Crystal, Symmetry, System, Functional, Remark, Result, experimental value
MoAg₇, "I4/mmm, tetragonal", -, HISS, not the ground state, calculated band-gap energy 0.00 eV, -
UAuSb₂, "P4/nmm, tetragonal", (001)-plane biaxial strain: +2%, HSE06, -, net spin moment 0.00 Bohr magnetons per atom, "unstrained UAuSb2 (P4/nmm): saturation moment per atom = 0.2 μB (1.9 K, spontaneous magnetization)"
Ba₂Pt₂Pd₂As₃, "I4̄m2, tetragonal", -, PBEsol, -, elastic modulus C33 167.1 GPa; elastic modulus C44 39.21 GPa; ν_H 0.333; aggregate compressional wave velocity V_P 3.987 km/s; transverse elastic wave velocity in the polycrystal 1.995 km/s; θ_D from elastic constants 239.9 K, -
A15 Mo3Sn, Pm-3n, -, r2SCAN, -, atomic volume 16.6 Å3/atom, -